In experiments on unstrained KNbSe2 (P63/mmc), the volume is 22.34 Å³/atom (diffraction). Calculations on hexagonal potassium niobium selenide KNbSe₂ (P6₃/mmc) (-3% (0001) biaxial strain) with DFT (PBE) yield a volume of 22 Å³ per atom.

Calculations on trigonal GeSi₁₁ (P3m1) with GFN1-xTB (tight binding) yield a volume of 22 Å³ per atom.

With DFT (PBEsol), we obtain for orthorhombic intermetallic WNb₃ (Pmma) a bulk modulus of 212 GPa.

Calculations on rhombohedral Al₈P₇As (R3) with DFT (PBE) yield a hole mass (harmonic mean over directions) of 0.295 m_e.

Calculations on KScN2I2 (P4/mbm) with PET-OMat-S (machine-learned potential) yield a lowest optical phonon at the zone centre (negative if imaginary) of -59.18 cm⁻¹.

Calculations on tetragonal intermetallic Fe₂Pt₃Pd₃ (P4mm) with MACE-MPA-0 (machine-learned potential) yield a shear modulus (Hill average) of 89.49 GPa, a Young's modulus (Hill average) of 234.6 GPa, an elastic constant C11 of 288.6 GPa, an elastic constant C12 of 166.1 GPa, an elastic constant C13 of 165.8 GPa and an elastic constant C33 of 284.5 GPa.

Calculations on monoclinic tin silicide SnSi₄ (Cm) (-1% (010) biaxial strain) with GFN1-xTB (tight binding) yield an energy relative to the unstrained cell of 2.271 meV/atom and a mean in-plane stress, positive in tension of -1.550 GPa.

With PET-MAD-S 1.6 (machine-learned potential), we obtain for trigonal B₃AlP₃As (P3m1) an energy of formation of -0.2 eV per atom.

Calculations on orthorhombic intermetallic Pt₃Zn₃Sn₂ (Pmm2) with DFT (PBEsol) yield a volume of 17 Å³ per atom.

With PET-OMAD-S (machine-learned potential), we obtain for hexagonal copper zinc germanide Cu₆ZnGe (P6̄m2) a lowest optical phonon at the zone centre (negative if imaginary) of 98.02 cm⁻¹.

With GLLB-SC, we obtain for monoclinic hafnium titanium oxide HfTi₃O₈ (Cm) a mean electron mass of 0.91 electron masses.

In the lab, unstrained Bi2O2Se (I4/mmm) shows a volume of 18.49 Å³/atom (diffraction). Calculations on tetragonal Bi₂O₂Se (bismuth oxyselenide) (I4/mmm) (-1.5% [001] uniaxial strain) with PBE+D3(BJ) yield a volume of 19 Å³ per atom.

Calculations on Sr2MgWO6 (P4/mbm) with revPBE (remark: doubtful: it includes the strain energy of another functional's geometry) yield an energy of formation of -2.6 eV per atom.

With r2SCAN meta-GGA, we obtain for rhombohedral BiFeO₃ (bismuth ferrite) (R3m) (remark: doubtful: it includes the strain energy of another functional's geometry) an energy of formation of -1.5 eV per atom.

With r2SCAN meta-GGA, we obtain for orthorhombic bismuth lead niobium oxide BiPb₂NbO₆ (Amm2) a calculated band gap of 1.8 eV.

With r2SCAN meta-GGA, we obtain for rhombohedral gallium aluminum antimonide Ga₃Al₂Sb₅ (R3m) an energy of formation of -0.2 eV per atom.

With WC, we obtain for Zr8Al4CN3 (P-3m1) a density of states within about 0.4 eV of the Fermi level of 0.381 states/eV per atom.

Calculations on ZrCoNiSi2 (I-4m2) with SevenNet-0 (machine-learned potential) (remark: without LO-TO splitting) yield a top optical phonon of 471 cm⁻¹.

With r2SCAN meta-GGA, we obtain for hexagonal zinc indium scandium oxide Zn₄InScO₇ (P6₃/mmc) (+2% (0001) biaxial strain) a calculated band gap of 1.7 eV.

With DFT-LDA, we obtain for MgSn2ZnO4 (P4mm) (remark: doubtful: it includes the strain energy of another functional's geometry) an energy of formation of -1.5 eV per atom.

With DFT (PBE), we obtain for monoclinic Al₂PAs (Pm) a bulk modulus of 75 GPa.

With DFT (PBE), we obtain for cubic magnesium yttrium phosphide Mg₃Y₂P₄ (P4̄3m) a mean electron mass of 0.45 electron masses.

With DFT-LDA, we obtain for cubic intermetallic MnNi₃ (Pm3̄m) (-1.6% (110) biaxial strain) (remark: doubtful) a density of states at the Fermi level of 1.472 states/eV per atom.

Calculations on rutile germanium dioxide (P4₂/mnm) with MACE-MPA-0 (machine-learned potential) yield an energy relative to the P3221 structure of 6.74 meV/atom.